Calculated properties

trigonal In₂GaSb₃ (indium gallium antimonide) [P3m1] was studied in DFT-PBE, where its cell volume per atom equals 34.4 Å^3/atom.
Within DFT-PBE, monoclinic GeCSi₆ [Pm] ((001) biaxial strain, ε = -4.5%) is found to have a cell volume per atom of 17.0 Å^3/atom.
cubic La₂MgTl intermetallic [Fm3̄m] was studied in PET-OMat-S (machine-learned potential) (remark: without LO-TO splitting), where its top zone-centre optical mode equals 174 cm^-1.
Within DFT-PBEsol, trigonal In₂AlP₃ (indium aluminum phosphide) [P3m1] is found to have a cell parameter a of 4.059 Å, a c-axis lattice parameter of 9.952 Å, a ρ_calc of 4.088 g/cm^3 and a ⟨dNN⟩ of 2.450 Å.
Within DFT-PBE, trigonal InScF₆ (indium scandium fluoride) [P3̄m1] is found to have a ρ_calc of 4.395 g/cm^3, a ⟨dNN⟩ of 2.146 Å, a cell parameter a of 3.802 Å, a c-axis lattice parameter of 8.264 Å and an average In-site bond length (8 nearest neighbors) of 2.219 Å.
rhombohedral SnGeSSe [R3m] was studied in PET-OMAD-S (machine-learned potential) (remark: without LO-TO splitting), where its top zone-centre optical mode equals 218 cm^-1.
trigonal Hf₄ZrSe₁₀ (hafnium zirconium selenide) [P3̄m1] was studied in DFT-PBE (remark: doubtful: it includes the strain energy of another functional's geometry), where its ΔEf equals -1.36 eV atom⁻¹.
Within DFT-r2SCAN, hexagonal CoSe (cobalt selenide) [P6₃/mmc] is found to have a DOS near EF (about ±0.2 eV) of 0.806 states/eV per atom and a Fermi velocity averaged over the Fermi surface of 3.323 10⁵ m/s.
Within DFT-PBEsol, cubic Rh [Fm3̄m] is found to have a cell parameter a of 3.779 Å, a ρ_calc of 12.66 g/cm^3 and a ⟨dNN⟩ of 2.672 Å. Measurements on it find a = 3.804 Å (cF4) and a density of 12.4 g/cm³ (cubic).
alpha-PbO2-type TiO₂ ((001) biaxial strain, ε = -1%) was studied in DFT-PBEsol, where its cell parameter a equals 4.492 Å, its length of lattice vector b equals 5.445 Å, its c-axis lattice parameter equals 4.930 Å, its ρ_calc equals 4.399 g/cm^3, its ⟨dNN⟩ equals 1.868 Å and its d_min(O–first shell) equals 1.868 Å. As measured, TiO2 (Pbcn) has a = 4.531, b = 5.501, c = 4.906 Å (powder, on the paper's own axes). As measured, unstrained TiO2 (α-PbO2 type, Pbcn) has a density of 4350 kg/m³ (theoretical density from unit cell).
CdMgSSe [P3m1] was studied in DFT-HSE06, where its calculated direct band gap equals 2.327 eV.
Within DFT (LDA), rhombohedral KRbSn₂O₃ (potassium rubidium tin oxide) [R3̄m] ((0001) biaxial strain, ε = -0.8%) is found to have a cell parameter a of 5.900 Å, a c-axis lattice parameter of 14.30 Å, a ρ_calc of 4.738 g/cm^3, a ⟨dNN⟩ of 2.285 Å, a d_min(K–first shell) of 2.950 Å and a longest K bond length in the first coordination shell of 2.950 Å.
monoclinic RuPdGe₂ (ruthenium palladium germanide) [P2₁] ((001) biaxial strain, ε = -2.4%) was studied in MACE-MPA-0 (machine-learned potential), where its strain energy per atom equals 10.15 meV/atom and its average of the two in-plane principal stresses (tension taken as positive) equals -4.615 GPa.
Within PET-OMat-S (machine-learned potential), rhombohedral Ga₇P₃Sb₄ [R3m] (+1% uniaxial deformation along [0001]) is found to have a cell volume per atom of 26.1 Å^3/atom.
Within MACE-MPA-0 (machine-learned potential), Nb4AsP3 [Cm] (remark: without LO-TO splitting) is found to have a top zone-centre optical mode of 293 cm^-1.
monoclinic Zn₂InAl₃O₈ (zinc indium aluminum oxide) [Cm] (-1% uniaxial deformation along [100]) was studied in DFT-PBE, where its electron effective mass equals 0.29 m₀.